Crystal  Symmetry  System  Functional  Cell volume per atom [Å^3/atom]  measured
3C-AlN  -  uniaxially strained by -1.5% along [111]  LDA  10  unstrained AlN (P63mc): volume = 10.43 Å³/atom (diffraction)
Cu3Au2Sn  C2/m  -  PET-OMAD-S (machine-learned potential)  15  -
CuPtRuTa  #47  -  TM  14  -
Mg₂Mn₂S₃Te  #6  -  HSEsol  21  -
LaSi₂Y  #38  -  PET-OMat-S (machine-learned potential)  24  -
N₄ScTi₃  #65  -  OFR2  10  -
AuBHg₂Se₄  #82  -  MACE-MPA-0 (machine-learned potential)  25  -
Bi2OS2  Cmc21  -  r2SCAN  23  -